Computed values

MoReS4 [P-6m2] / DFT (LDA) / net spin moment 0.00 μB per atom
manganese chloride (MnCl2), 2D form, using the CoCl2 cell parameters / DFT-r2SCAN / net spin moment 1.67 μB per atom
Sr2ZrRuO6 [I4/m, No. 87], [001] axis strained uniaxially by +2.4% / DFT-PBEsol / net spin moment 0.20 μB per atom
Mn2Pd3Ag3 [I4mm], -0.75% uniaxial strain along [001] / DFT-PBE / net spin moment 1.10 μB per atom
Na5CoSO2 [P4/mmm, No. 123], (001) biaxial strain, ε = -1.5% / vdW-DF-cx / net spin moment 0.22 μB per atom
Mn2SSe [P3m1], on the lattice of Zn2SSe / DFT-PBE / net spin moment 2.33 μB per atom
FePtNi6 [P4/mmm, No. 123], (110) biaxial strain, ε = +1% / DFT-PBEsol / net spin moment 0.86 μB per atom
TiCrN2 [P-3m1, No. 164], (0001) biaxial strain, ε = -1% / DFT-PBEsol / net spin moment 0.53 μB per atom
AuMnSn [F-43m, No. 216] / DFT-PBE / net spin moment 1.37 μB per atom; vs measured: saturation moment per atom = 1.267 μB (saturation magnetisation)
Mn2OTe [P3m1, No. 156] / DFT-r2SCAN / net spin moment 2.25 μB per atom
PdRuFe4 [Cmme] / DFT-r2SCAN / net spin moment 2.12 μB per atom
Ca2RuSnO6 [P4/mmm, No. 123] / DFT-PBE / net spin moment 0.19 μB per atom
NiFe2Co [I4/mmm, No. 139] / DFT-PBE / net spin moment 1.81 μB per atom
WMo2ReS8 [P3m1], +1.5% biaxial strain in the (0001) plane / PBE+D3(BJ) / net spin moment 0.04 μB per atom
KTiSe2 [R3m, No. 160], -4.5% (0001) biaxial strain, out-of-plane dimension fixed / AM05 / net spin moment 0.00 μB per atom
Heusler MnCo2Ge, using the MnCo2Si cell parameters / PW91 / net spin moment 1.25 μB per atom; vs measured: unstrained MnCo2Ge (Fm-3m): saturation moment per atom = 1.278 μB (saturation magnetisation)
Na4IrO4 [I4/m, No. 87], [110] axis strained uniaxially by -3.6% / DFT-PBE / net spin moment 0.33 μB per atom
strontium manganite (SrMnO3) [Pm-3m, No. 221], under 4.5 GPa pressure / DFT (LDA) / net spin moment 0.59 μB per atom
Co5N8 [F-43m, No. 216], using the Co5O8 cell parameters / optB88-vdW / net spin moment 0.08 μB per atom
cubic double perovskite strontium nickel molybdate / HSEsol / net spin moment 0.20 μB per atom
Li2CdCoF7 [Ima2, No. 46] / DFT-r2SCAN / net spin moment 0.00 μB per atom
LaGdV2O6 [P4/mmm] / DFT-r2SCAN (remark: not the ground state; doubtful) / net spin moment 1.09 μB per atom
Pr2TiAlO6 [R-3, No. 148], [0001] axis strained uniaxially by -0.5% / DFT-PBE / net spin moment 0.50 μB per atom
Mn3SnC [Pm-3m, No. 221], (001) biaxial strain, ε = +1% / DFT (LDA) / net spin moment 0.65 μB per atom; vs measured: unstrained Mn3SnC (cubic antiperovskite, Pm-3m): saturation moment per atom = 0.234 μB (powder, 5 K, SQUID magnetization)
tetragonal SRO [I4/mcm, No. 140] / HSE06+D3(BJ)-ATM / net spin moment 0.40 μB per atom; vs measured: SrRuO3 (orthorhombic perovskite, Pnma): saturation moment per atom = 0.28 μB
Fe4Co3Pt [P4/mmm, No. 123], using the Fe4Co3Ni cell parameters / DFT (LDA) / net spin moment 2.00 μB per atom
SrCaVO4 [I4mm, No. 107], [001] axis strained uniaxially by -2.4% / revPBE / net spin moment 0.12 μB per atom
BaPbCrNbO6 [F-43m, No. 216] / PBE0 / net spin moment 0.30 μB per atom
MgFeTi4O8 [F-43m, No. 216] / DFT-PBEsol (remark: doubtful) / net spin moment 0.20 μB per atom
stannite-type copper manganese tin sulfide / DFT-PBEsol / net spin moment 0.60 μB per atom; vs measured: saturation moment per atom = 0.5875 μB (in a saturating field, 1.4 K, vibrating-sample magnetometry)
FeCoNi [Imm2, No. 44], (001) biaxial strain, ε = +3% / DFT-PBE / net spin moment 1.65 μB per atom; vs measured: unstrained Fe0.333Co0.333Ni0.333 (alloy, Fm-3m): saturation moment per atom = 1.702 μB (5 K, SQUID magnetometry)
PdNi [R-3m, No. 166], [11-20] axis strained uniaxially by -1.5% / LAK / net spin moment 0.58 μB per atom